Computed values

Li7Mg2 (P-31m) | r2SCAN meta-GGA | bulk modulus 18 GPa
K2NiF4-type Sr2FeO4 | r2SCAN meta-GGA | width of the clear window above the lowest plasmon 0.49 eV | width of the hyperbolic range of photon energy 1.12 eV | chroma C* 16 | lightness L* 54 | redness a* -4 | yellowness b* -15
hP16-WB3 (P63/mmc) | r2SCAN meta-GGA | magnetic moment 0.00 μB per atom
Zr3BiN (Cmcm) | r2SCAN meta-GGA | formation energy -1.01 eV per atom
AuSb3 (R-3m) | the Boltzmann equation for a metal (r2SCAN, scaled by Ziman's formula, with PBEsol's spin-orbit correction) | phonon-limited resistivity at 77 K by Ziman's formula 4.63 μΩ cm
WFe22B6 (F-43m) | r2SCAN, from the optical spectrum | plasma energy of the free electrons 2.74 eV
Nb2Cu (P4/nmm) | r2SCAN meta-GGA | formation energy 0.05 eV per atom
Na2ZnSe2 (Ibam) | r2SCAN+rVV10 | magnetic moment 0.00 μB per atom
V5Si3N(0001) surface (P63/mcm) | r2SCAN meta-GGA | surface energy 2.51 J/m²
LiIO3 (P63) | r2SCAN meta-GGA | shear modulus 24 GPa | Young's modulus 59 GPa; vs expt.: shear modulus 22.4 GPa, Young's modulus 55 GPa
Pt2Te2Se (R-3m) | HSE06 hybrid DFT | theoretical band gap 0.00 eV
beta-CdC2O4 | r2SCAN+rVV10 | bulk modulus 61 GPa
MnPd2(013) surface (Pnma) | r2SCAN meta-GGA | work function 4.63 eV
SiO2 (I-42d) | Kwant, on bands from HSE06 with spin-orbit coupling (remark: or more) | tunnelling resistance at zero bias 5 log₁₀ of Ω cm²
MnGa2S4 (I-4) | HSE06 hybrid DFT | theoretical least direct gap 3.58 eV; vs expt.: band gap 3.75 eV (single crystal, along c, spectroscopic ellipsometry)
Na2CdSnS4 (I-4) | HSE06 hybrid DFT | volume 27.1 Å³ per atom